Simulation summary

Task: estimate the PBE result for TiNiSi4 [R-3m].
Answer: mean density of states in a window of roughly ±0.2 eV centred on EF 0.344 states/eV per atom

Q: What does LDA give for the point defect Bi_Ge in cubic pyrochlore Y2Ge2O7 (1 out of 8) (remark: doubtful: it includes the strain energy of another functional's geometry)?
A: The substitution energy is 4.09 eV.

Task: estimate the PBEsol result for the (0 1 0) facet of TiGeO4 [Cmmm, orthorhombic] (6.4 Å thick layer).
Answer: conduction band minimum below the vacuum level 6.06 eV

Task: estimate the PBEsol result for the point defect Sb_Sn in SnSi5 [I-4m2, tetragonal] (1 out of 5).
Answer: substitution energy 0.43 eV

Q: What does PBEsol give for the (1 1 0) facet of chalcopyrite MgSiN2 (4.9 Å thick layer)?
A: The mean NN distance is 1.767 angstrom, the film thickness t from the outermost nuclear positions is 3.619 angstrom and the shortest interatomic distance is 1.643 angstrom.

Q: What does PBEsol give for the (1 0 0) facet of MnP-type PdGe [Pnma, orthorhombic] (11.4 Å thick layer)?
A: The calculated band gap Eg is 0.00 eV.

Task: estimate the PBE result for a sheet of Mo3Te4Se2.
Answer: calculated band gap Eg 1.20 eV

Task: estimate the PBE result for the (001) surface of FeB-type TiSi [Pnma] (7.4 Å film).
Answer: work function φ 3.79 eV

Q: What does PBEsol give for FeGa [Pm-3m, cubic]?
A: The atomic volume is 11.8 Å3/atom.
In the lab, FeGa (R-3m) shows a volume of 13.33 Å³/atom (diffraction).

Task: estimate the HSE06@PBE result for the (11-20) surface of InAlO3 [R3m] (9.7 Å film).
Answer: calculated band gap Eg 2.96 eV

Q: What does GFN1-xTB (tight binding) give for ordered Sn0.25Si0.75 [Cm, monoclinic]?
A: The G_VRH is 32.72 GPa, the E_VRH is 85.55 GPa, the ν (Hill average) is 0.307, the polycrystalline longitudinal elastic wave velocity vl is 5.803 km s⁻¹, the polycrystalline shear wave velocity is 3.059 km s⁻¹ and the Debye temperature (elastic) is 352.5 K.

Task: estimate the PBEsol result for Mg5ZnO6 [Amm2, orthorhombic].
Answer: length of lattice vector a 4.219 angstrom, cell length b 3.492 angstrom and c-axis lattice parameter 18.10 angstrom